Calculated properties

[HSE06] stannite-type CZGeSe, [001]–[100] shear strain: +3.6%: computed band gap = 0.88 eV [experiment: unstrained Cu2ZnGeSe4 (phase not stated): band gap 1.6 eV (direct)]
[r2SCAN] dilanthanum trisulfide (La2S3) (R-3, No. 148), in the Lu2S3 lattice: mean distance to the nearest neighbour = 2.649 Å, mean distance from the La site to its 6 nearest neighbours = 2.738 Å
[HSE06] La3RhAl3Sn2 (P-62m, No. 189): density of states within about 0.2 eV of the Fermi level = 0.242 states/eV per atom
[PET-OMat-S (machine-learned potential)] ordered Ga0.5Al0.5Sb (R3m, No. 160): energy of formation = -0.14 eV per atom
[r2SCAN+D3(BJ)] Sr2AuSb (P4/mmm) (remark: doubtful: it includes the strain energy of another functional's geometry): energy of formation = -0.99 eV per atom
[r2SCAN] GaAl3P2Bi2 (R3m), -0.75% biaxial strain in the (0001) plane: lowest optical phonon at the zone centre (negative if imaginary) = 30.59 cm⁻¹
[r2SCAN] LaAuZn2Sn (I4mm, No. 107): lowest optical phonon at the zone centre (negative if imaginary) = 34.07 cm⁻¹
[PBEsol] Gd2BiO2 (I4/mmm, No. 139), +2% biaxial strain in (001), no Poisson relaxation: mean distance to the nearest neighbour = 2.529 Å, shortest distance from Gd to its first shell of neighbours = 2.262 Å, longest distance from Gd to its first shell of neighbours = 2.262 Å
[r2SCAN] Mg3Ga3Si2TaO14 (P321, No. 150) (remark: doubtful): hole mass (harmonic mean over directions) = 5.670 m_e
[LDA] TiCu3 (Pm-3m, No. 221) (remark: doubtful; without LO-TO splitting): top optical phonon = 244 cm⁻¹
[HSE06] ordered Mg0.5Zn0.5SiP2 (I-4, No. 82): lattice constant a = 5.540 Å, lattice constant c = 10.41 Å, density = 2.803 g/cm³, mean distance to the nearest neighbour = 2.303 Å, mean distance from P to its 4 nearest neighbours = 2.356 Å
[DD-RSH-CAM] LiScNiSn (F-43m): computed smallest direct gap = 0.890 eV
[r2SCAN] SrSn4Se5 (Immm, No. 71), uniaxial strain ε = -3% along [010]: longest distance from Sr to its first shell of neighbours = 3.117 Å, mean transverse strain = 0.278 %
[evGW@r2SCAN] ordered In0.8Al0.2P (I-4m2, No. 119): computed band gap = 1.84 eV [experiment: In0.8Al0.2P (P63mc): band gap 1.8 eV (nanostructure, 300 K, broad cathodoluminescence peak assigned to the shell)]
[optPBE-vdW] TaIrAl (Imma): volume = 15.7 Å³ per atom
[PET-OMat-S (machine-learned potential)] TaW2MoP4 (P-6m2, No. 187): bulk modulus = 216 GPa